crystal & space group & case & method & result & experimental value \\
\hline
AsS₂Sc₃ & P3̄m1, No. 164 & spin-orbit: if heavy & r2SCAN & resistivity at 300 K of a square wire 8 nm wide in r2SCAN, with any correction for spin-orbit coupling 42.7 μΩ cm & - \\
Co20Al3B6 & Fm-3m & - & r2SCAN & bulk modulus 213 GPa & - \\
perovskite O₃ScY & - & - & r²SCAN, without spin-orbit coupling, over all directions & electron effective mass 2.89 m_e & - \\
Mo₃V(110) slab & Fm3̄m, No. 225 & - & r2SCAN & work function 4.59 eV & - \\
Ge₂Hf & Cmcm, No. 63 & - & r2SCAN & root-mean-square Fermi velocity 6.13 10⁵ m/s; plasma frequency along a 4.25 eV; plasma frequency along b 2.46 eV; plasma frequency along c 4.44 eV & - \\
GaNaO₂ & Pna2₁, No. 33 & - & r2SCAN & lattice thermal conductivity in its best direction at 300 K by the Boltzmann equation in r2SCAN 10.52 W/(m K) & - \\
Sb₂Sc₃Se & Immm, No. 71 & - & r²SCAN+rVV10 & ratio of the second-greatest to the greatest of the three principal plasma energies 0.99; share of sunlight that a flat surface absorbs 59 %; transmittance of daylight through a film 200 nm thick 0.00 %; plasmonic quality −ε1/ε2 at 555 nm 0.00; reflectance at 555 nm 39 %; contrast of the reflectance between polarisations at 555 nm 1 points & - \\
Co₃MnSi₄ & R3, No. 146 & double counting: fixed, bands: pbesol, kelvin: 600, wavelength: 5000 & PBEsol+DMFT at 600 K with a fixed double counting & paramagnet's gap in DMFT's optics 0.0 eV; reflectance at 5000 nm by DMFT 75 %; absorption coefficient at 5000 nm by DMFT 19.1 per μm; weight of the conductivity under 0.5 eV by DMFT, as a share of the bands' 90 %; solar absorptance of a metal's flat surface by DMFT 53 %; daylight transmittance of a metal's 10 nm film by DMFT 28 % & - \\
KAlTe2 & I4/mcm & - & HSE06 & computed least direct gap 2.59 eV; density 4.06 g/cm³; energy above competing phases 11 meV/atom & - \\
zincblende PTl & - & temperature: 300 & PBEsol & share of the heat-carrying phonons' scattering that is by four-phonon collisions at 300 K by the Boltzmann equation in PBEsol 40.0 %; free path beyond which half of the heat is carried at 300 K by the Boltzmann equation in PBEsol 666.4 nm & - \\
ClGdH₂ & R3̄m, No. 166 & - & HSE06 & computed least direct gap 2.87 eV; computed band gap with spin-orbit coupling 2.54 eV & - \\
Mg2CdSe3 & Cmc21 & - & G0W0 with spin-orbit coupling & computed band gap 3.50 eV & - \\
ordered Mg₀.₇₅Cd₀.₂₅Se & P4̄3m, No. 215 & - & r²SCAN+rVV10 & lattice thermal conductivity in its best direction at 300 K by the Boltzmann equation in r2SCAN 8.50 W/(m K); rise in the lattice thermal conductivity in r2SCAN with dispersion forces at 300 K with one isotope of each element 4.3 % & - \\
CdHg₂Te₃ & Cc, No. 9 & - & HSE06 & computed band gap 0.41 eV & - \\
BaLu₂Te₄ & Pnma, No. 62 & gap: G0W0 & r²SCAN with the gap of G0W0 from r²SCAN, with independent particles & highest principal long-wave refractive index 2.65; energy of the single oscillator that stands for its dispersion 5.1 eV & - \\
F₄NiSn & C2/c, No. 15 & - & r²SCAN+U & magnetic moment 0.00 μB/atom & - \\
Ba₂HfS₄ & I4/mmm, No. 139 & - & HSE06 & computed band gap 1.63 eV & - \\
GaPtZn₂ & P6₃/mmc, No. 194 & - & r2SCAN & volume 15.6 Å³/atom & - \\
Ag₄MgSc₃ & P4/mmm, No. 123 & - & PBEsol & volume 19.0 Å³/atom & - \\
AlSbTeZn & Pmn2₁, No. 31 & temperature: 300 & HSE06 & lattice thermal conductivity in its best direction at 300 K by the Boltzmann equation in HSE06 15.05 W/(m K); mean lattice thermal conductivity with one isotope of each element at 300 K by the Boltzmann equation in HSE06 14.47 W/(m K); share of the heat-carrying phonons' scattering that is by four-phonon collisions at 300 K by the Boltzmann equation in HSE06 13.7 %; free path beyond which half of the heat is carried at 300 K by the Boltzmann equation in HSE06 234.7 nm; lattice thermal conductivity along a at 300 K by the Boltzmann equation in HSE06 15.05 W/(m K); lattice thermal conductivity along b at 300 K by the Boltzmann equation in HSE06 13.43 W/(m K) & - \\
Cu₂Te₄Tl₂Zr(001) slab & C2/m, No. 12 & - & r²SCAN+rVV10 & surface energy 0.27 J/m2 & - \\
Ca₂MnO₄ & I4/mmm, No. 139 & - & r2SCAN & largest atomic moment 2.36 μB; magnetisation 0.00 T; lead of parallel spins over the best other order -85 meV per magnetic atom & ordered moment 2 μB (tetragonal, for Mn, 4.2 K) \\
AgInTe₄Zn₂ & I4̄2m, No. 121 & - & r2SCAN & lattice thermal conductivity in its best direction at 300 K by the Boltzmann equation in r2SCAN 3.87 W/(m K); rise in the lattice thermal conductivity in r2SCAN at 300 K with one isotope of each element 0.85 % & - \\
INaNi₂O₆ & R3̄, No. 148 & - & r²SCAN+U & volume 12.9 Å³/atom & - \\
AuSbS & Pca21 & - & r²SCAN's bands fitted to HSE06's (with spin-orbit coupling) & band gap of the bands used, in HSE06 with spin-orbit coupling 0.90 eV & - \\
Ge₂Pt₇Y & I4/mmm, No. 139 & - & r2SCAN & shear modulus 61 GPa; Young's modulus 166 GPa & - \\
BiCdClO₂ & P2₁/m, No. 11 & - & r²SCAN+D4 & volume 18.7 Å³/atom & volume 18.65 Å³/atom (293 K, diffraction) \\
Al2SnCl8 & C2/c & (31-1) surface & r²SCAN+rVV10 & surface energy 0.16 J/m2 & - \\
AlFe₆Ge(113) slab & P4/mmm, No. 123 & - & r2SCAN & surface energy 2.09 J/m2 & - \\
BaO₂Tl₂ & R3̄m, No. 166 & - & HSE06 & computed band gap 2.39 eV & - \\
Ca₃O₄Zn(111̄) slab & Cm, No. 8 & - & r2SCAN & surface energy 0.74 J/m2 & - \\
Nb2V2C3 & C2/m & (31-1) surface & r2SCAN & surface energy 2.02 J/m2 & - \\